Calculated properties

compound, symmetry, case, theory, remark, incompressibility [GPa], expt.
Pt5Mn, No. 123, -, HSE06 hybrid DFT, not the ground state, 228, -
Hf4N3, No. 12, -, DFT (PBEsol), -, 233, -
HfCu2Zn, No. 123, -, MACE-MPA-0 (machine-learned potential), -, 90, -
InAl2NP2, No. 156, -, PET-OMat-S (machine-learned potential), -, 83, -
MgCdB4, No. 8, -, PET-MAD-S 1.6 (machine-learned potential), -, 149, -
Ni3In, P63/mmc, -, DFT (PBEsol), -, 175, -
ilmenite-type zinc metastannate, -, -, DFT (PBEsol), -, 163, -
Hf5Ir4Pd, P4/mmm, -, PET-MAD-S 1.6 (machine-learned potential), -, 181, -
SnPd2Cu, P4/mmm, -, PET-MAD-S 1.6 (machine-learned potential), -, 123, -
SrPbGe2O6, No. 225, -, MACE-MPA-0 (machine-learned potential), -, 169, -
Sn4Pb, No. 164, -, WC, -, 49, -
InAlB2N4, No. 121, -, DFT (PBEsol), -, 241, -
Sc4NiPd2Zn, No. 166, -, MACE-MPA-0 (machine-learned potential), -, 89, -
TaW2, Fd-3m, -, DFT (PBEsol), -, 273, -
LaW2Si2C, P4/mmm, -, MACE-MPA-0 (machine-learned potential), -, 186, -
TiBiO3, No. 221, -, PET-OMat-S (machine-learned potential), -, 179, -
Ru3NiGa4, No. 166, -, SevenNet-l3i5 (machine-learned potential), -, 186, -
MgScSi6, No. 123, using the MgScGa6 cell parameters, DFT (PBEsol), -, 57, -
BaNiGe2, No. 63, -, r2SCAN meta-GGA, -, 69, -
MnZnF4, No. 30, -, DFT (PBEsol), not the ground state, 92, -
V4C2InSn, No. 187, using the V4C2SnGe cell parameters, r2SCAN meta-GGA, -, 204, -
Mn5Fe, Amm2, -, MACE-MPA-0 (machine-learned potential), -, 232, -
CsRbBa2P2, No. 115, -, HSE06 hybrid DFT, -, 23, -
SrCu2SnSb2, No. 164, -, DFT-LDA, -, 62, -
Sc4CuAuAg6, No. 107, -, DFT (PBEsol), -, 110, -
Cr6GaP, Pm-3, -, r2SCAN meta-GGA, -, 256, -
KNa2VO4, No. 121, -, PET-MAD-S 1.6 (machine-learned potential), -, 46, -
VRuGa, P63/mmc, on the lattice of VNiGa, DFT (PBEsol), -, 312, -
MnFe4, C2/m, -, MEAM (force field), -, 162, -
HgMg3STe3, No. 160, -, MACE-MPA-0 (machine-learned potential), -, 37, -
CrZn12, No. 204, -, SevenNet-l3i5 (machine-learned potential), not the ground state, 66, -
zinc telluride (ZnTe), No. 160, -, Stillinger-Weber (force field), -, 51, "ZnTe (zincblende, F-43m): bulk modulus 52 GPa (powder, high-pressure XRD)"